Simulation summary

When zinc-blende cadmium telluride (F4̄3m) is calculated with DD-RSH-CAM, the calculated max. energy gap near EF is 1.769 eV and the calculated occupied-unoccupied gap is 1.769 eV. Measurements on CdTe (F-43m) find a band gap of 1.44 eV.
When a Hᵢ⁰ center in Nb₅Ge₂Sb (I4/mcm) (32-atom supercell) is calculated with vdW-DF3-opt2, the D(E) averaged from about 0.4 eV below to about 0.4 eV above EF is 0.588 states/eV per atom.
When the (001) surface of ullmannite-type IrSbSe (P213) (6.2 Å film) is calculated with r²SCAN, the CBM depth below vacuum is 4.5 eV.
We ran r2SCAN+D3(BJ) on a 2D slab of InTe (indium monotelluride) (R3̄m) (number of layers: 1) and found that its hole effective mass (harmonic mean over directions) is 3.442 m0.
We ran HISS+SOC on the (112̄0) face of MgPb₄S₂Se₃ (R3m) (6.2 Å thick) (remark: doubtful: the cells may differ in a second way, such as a distortion that only some of them made, so their differences needn't come from the stated change) and found that its calculated minimum vertical band gap is 1.023 eV.
When a Va_{Rh}⁰ center in CaRhN (P4₂/mmc) (24-atom supercell) is calculated with r²SCAN, the D(E) averaged from about 0.4 eV below to about 0.4 eV above EF is 0.482 states/eV per atom.
When a Fe_{V} center (site 1 of 3) in TaV₃Ga₂C₂ (P3m1) (doped with 16.7% iron) is calculated with r²SCAN, the D(E) averaged from about 0.4 eV below to about 0.4 eV above EF is 0.480 states/eV per atom, the spin polarisation near the Fermi level is -13.36 % and the maximum site-projected spin moment is 2.046 μ_B.
We ran r²SCAN on a Va_{N}⁰ center (site 8 of 8) in Y₃Sc₂In₃N₈ (Cm) (32-atom supercell) and found that its average nearest-neighbor outward relaxation at the defect site is 0.037 angstrom and its maximum atomic displacement in the host lattice is 0.062 angstrom.
When a Bᵢ⁰ center in Ba₂Cu₄SnSb₃ (P4̄m2) (30 atoms per supercell, pure elements as reference) is calculated with GGA-PBEsol, the formation enthalpy is 2.3 eV.
When a neutral In vacancy (site 1 of 2) in La2YIn3Te6 (C2/m) (36-atom cell) is calculated with r²SCAN, the average nearest-neighbor outward relaxation at the defect site is 0.044 angstrom and the maximum atomic displacement in the host lattice is 0.069 angstrom.
We ran r²SCAN on the (100) face of Ag₂GeSTe₂ (Cmc2₁) (6.5 Å thick) and found that its surface formation energy is 0.1 J m-2.
We ran GAM on Cs₈K₂Cu₂O₄TeS (I4/mmm) and found that its energy of mixing ΔE_mix (reference states: Cs₄KCuO₂Te and Cs₄KCuO₂S, both in space group P4/mmm) is -0.263 meV atom⁻¹.
We ran mBJ on Ba4AgAuO4F2 (C2/m) and found that its hole effective mass (harmonic mean over directions) is 2.788 m0.
When a Va_{Zr}⁰ center (13-fold site) in Zr₂Nb (P4/nmm) (supercell size: 24 atoms, chemical potential limit: Nb-rich) is calculated with HSE06 (remark: doubtful: it includes the strain energy of another functional's geometry), the formation enthalpy is 2.9 eV.
When NiV₂S₄ (C2/m) is calculated with r²SCAN, the calculated band gap is 0.0 eV.
We ran HISS+SOC on the (110) face of ZrO₂ (zirconium dioxide) (C2/m) (9.0 Å thick) and found that its IP is 8.7 eV.
When TaMoS₃Se (Pmc2₁) is calculated with SevenNet-l3i5 (machine-learned potential) (remark: doubtful: it includes the strain energy of another functional's geometry), the ΔEf is -0.9 eV per atom.
When the (100) face of WRu₄Al₃ (I4/mmm) (10.6 Å thick) is calculated with HSE06, the calculated band gap is 0.0 eV.
When an Au_{Pd} center in BaPdAgSn₂ (Cmme) (1/6 substitution) is calculated with GGA-PBEsol, the D(E) averaged from about 0.4 eV below to about 0.4 eV above EF is 0.494 states/eV per atom.
When HfZr₃Pt₄Al₂Bi₂ (C2) is calculated with vdW-DF (remark: doubtful: it includes the strain energy of another functional's geometry), the ΔEf is -0.8 eV per atom.
When Cs₂TeO₂F₄ (C2/m) is calculated with HSE06, the calculated max. energy gap near EF is 5.154 eV and the calculated occupied-unoccupied gap is 5.154 eV.
We ran HSE06 on an Al_{Sn} center in CuSnBi (F4̄3m) (1/8 substitution) and found that its calculated occupied-unoccupied gap is 0.000 eV.
We ran GGA-PBEsol on BaGe₇As₆P₆ (P1̄) and found that its energy of mixing ΔE_mix (reference states: BaGe₇P₁₂ and BaGe₇As₁₂, both in space group R3̄) is 12.61 meV atom⁻¹.
When LiTl2GaF6 (P-3m1) is calculated with HSEsol (remark: doubtful), the hole effective mass (harmonic mean over directions) is 1.734 m0.